In the lab, CdCr2Se4 (Fd-3m) shows a = 10.755 Å (spinel). We ran PBEsol on spinel CdCr2Se4 (Fd-3m) and found that its lattice constant a is 10.685 Å.
Experiment gives HoCoO3 (Pnma) a = 5.416, b = 7.375, c = 5.144 Å (diffraction, on the paper's own axes). We ran RPBE on orthorhombic holmium orthocobaltite and found that its lattice constant a is 5.539 Å, its lattice constant b is 7.444 Å and its lattice constant c is 5.179 Å.
When TiCr2 (P63/mmc) is measured, a = 4.932 Å (hexagonal). We ran LAK on C14 TiCr2 and found that its lattice constant a is 5.208 Å and its lattice constant c is 8.047 Å.
When LuCd4O(BO3)3 (Cm) is calculated with optB86b-vdW, the lattice constant a is 7.939 Å, the lattice constant b is 15.763 Å, the lattice constant c is 3.447 Å and the cell angle β is 99.47 degrees.
In experiments on Cs2MgGe3Se8 (P212121), a = 7.663, b = 12.724, c = 17.772 Å (293 K, diffraction, on the paper's own axes). When Cs2MgGe3Se8 (P212121) is calculated with HSEsol, the lattice constant a is 7.665 Å, the lattice constant b is 13.011 Å and the lattice constant c is 17.662 Å.
Experiment gives CoF2 (P42/mnm) a = 4.7, c = 3.19 Å (rutile). When cobalt difluoride (CoF2) (P4_2/mnm) is calculated with PBE, the lattice constant a is 4.737 Å and the lattice constant c is 3.214 Å.
In the lab, CuAl2 (I4/mcm) shows a = 6.063, c = 4.872 Å (CuAl2 type (tI12)). When C16 copper dialuminide is calculated with optB86b-vdW, the lattice constant a is 6.060 Å and the lattice constant c is 4.817 Å.
When orthophosphoric acid (H3PO4) (P2_1/c) is calculated with r2SCAN, the lattice constant a is 5.767 Å, the lattice constant c is 11.638 Å and the cell angle β is 95.78 degrees.
Experiment gives CsPbI3 (Pnma) a = 10.434, b = 4.79, c = 17.761 Å (293 K, diffraction, on the paper's own axes). When black orthorhombic caesium lead iodide is calculated with SCAN, the lattice constant a is 9.047 Å, the lattice constant b is 12.532 Å and the lattice constant c is 8.498 Å.
In the lab, LaAl3 (P63/mmc) shows a = 6.667, c = 4.616 Å (Ni3Sn type, X-ray powder diffraction). When Ni3Sn-type LaAl3 (P63/mmc) is calculated with rVV10, the lattice constant a is 6.725 Å and the lattice constant c is 4.598 Å.
As measured, BaSe (Fm-3m) has a = 6.616 Å (rocksalt). We ran r2SCAN0 on B1 barium monoselenide and found that its lattice constant a is 6.637 Å.
Measurements on GdIn3 (Pm-3m) find a = 4.607 Å (single crystal, 295 K, X-ray diffraction). We ran PBEsol on GdIn3 (Pm-3m) and found that its lattice constant a is 4.579 Å.
In the lab, Cu2CdSnSe4 (I-42m) shows a = 5.834 Å (tetragonal). We ran PBE on stannite copper cadmium tin selenide and found that its lattice constant a is 5.916 Å and its lattice constant c is 11.601 Å.
In experiments on CrTe2 (P-3m1), a = 3.79, c = 6.1 Å (1T, quoted from earlier experiment). We ran revTPSS on 1T-chromium ditelluride and found that its lattice constant a is 3.766 Å and its lattice constant c is 6.145 Å.
Experiment gives CdSO4 (Pmn21) a = 6.558, b = 4.698, c = 4.719 Å (diffraction, on the paper's own axes). When α-CdSO4 (Pmn21) is calculated with r2SCAN, the lattice constant a is 6.578 Å, the lattice constant b is 4.712 Å and the lattice constant c is 4.741 Å.
In the lab, LiSrAlF6 (P-31c) shows a = 5.084, c = 10.21 Å (LiCaAlF6 type). When lithium strontium hexafluoroaluminate (LiSrAlF6) (P-31c) is calculated with vdW-DF-cx, the lattice constant a is 5.118 Å and the lattice constant c is 10.262 Å.